{"formula": "MoSiC2 (11-20) surface", "sg": "P63mc, #186", "case": "7.8 Å slab", "xc": "rev-vdW-DF2", "remark": "doubtful: it includes the strain energy of another functional's geometry", "surface energy [J/m²]": 2.13}
{"formula": "Mg2SiGeO6", "sg": "R3, #146", "case": "indium substituting for silicon (InSi), site fraction 1/4", "xc": "PBE", "net spin moment of the cell [μB]": 1, "largest spin moment on one atom [μB]": 0.082}
{"formula": "HfAl", "sg": "P-6m2", "measured": "HfAl (Cmcm): formation enthalpy -79.79 kJ/mol (direct synthesis calorimetry)", "xc": "r2SCAN+D3(BJ)-ATM", "energy of formation [eV per atom]": -0.20}
{"formula": "Zn3S2Se", "sg": "R3, #146", "case": "indium substituting for zinc (InZn) (site 4 of 4), site fraction 1/12", "xc": "SevenNet-0 (machine-learned potential)", "substitution energy [eV]": 0.75}
{"formula": "SnO", "case": "fluorine substituting for oxygen (FO) in a sheet, doped with 25% fluorine", "xc": "PBEsol", "density of states within about 0.4 eV of the Fermi level [states/eV per atom]": 0.399}
{"formula": "In2Cs2Br3F3", "sg": "R3m, #160", "xc": "LDA", "volume [Å³ per atom]": 26.0}
{"formula": "Zn2Cd2SeTe3", "sg": "Pmm2, #25", "xc": "WC", "mean electron mass [electron masses]": 0.07}
{"formula": "WNbS2TeSe", "case": "ultrathin sheet", "xc": "r2SCAN", "remark": "doubtful: it includes the strain energy of another functional's geometry", "energy of mixing from NbWS2Se2 and NbWS2Te2 as such sheets [meV/atom]": -0.432}